Crystal; Space group; experiment; Method; Remark; ΔH_f [eV per atom]
Ti3Al4; C2/m, No. 12; -; GGA-PBEsol; -; -0.27
W2CSi; P-6m2; -; PET-MAD-S 1.6 (machine-learned potential); -; -0.08
H4AlNF4; I4/mcm; -; LDA; -; -2.26
Pt2Si3; P6_3/mmc, No. 194; -; LDA; doubtful: it includes the strain energy of another functional's geometry; -0.58
Ga4Al3As6P; I-4m2; -; PBE+D3; -; -0.45
CsLi2Cl3; Cmcm, No. 63; -; rev-vdW-DF2; -; -2.06
Ti2PdNiSi2; P2_1/m, No. 11; -; WC; doubtful: it includes the strain energy of another functional's geometry; -0.89
NbZrTi2Si8; Amm2; -; MACE-MPA-0 (machine-learned potential); -; -0.56
VMn12Fe10B6; F-43m, No. 216; -; GGA-PBE; -; -0.21
GeBiTe2; C2/m, No. 12; -; PET-OMAD-S (machine-learned potential); doubtful: it relaxed to a cell whose proportions differ from the given one's by over 8%; -0.07
Sn5S2Se3; R-3m; -; PET-OMat-S (machine-learned potential); -; -0.43
Ge2Bi2Te5; Cm; Ge2Bi2Te5 (P-3m1): formation enthalpy -0.2418 eV/atom (powder, 298 K, EMF of concentration cells); GGA-PBE; -; -0.11
WAl2; P6_3/mmc, No. 194; -; GGA-PBEsol; -; 0.39
KLaRu2Se6; P4/mmm, No. 123; -; GGA-PBE; -; -0.59
AuGaSe2; P-6m2, No. 187; -; PET-OMat-S (machine-learned potential); doubtful: it includes the strain energy of another functional's geometry; -0.04
Co2PdSi6; P-3m1, No. 164; -; MACE-MPA-0 (machine-learned potential); -; -0.39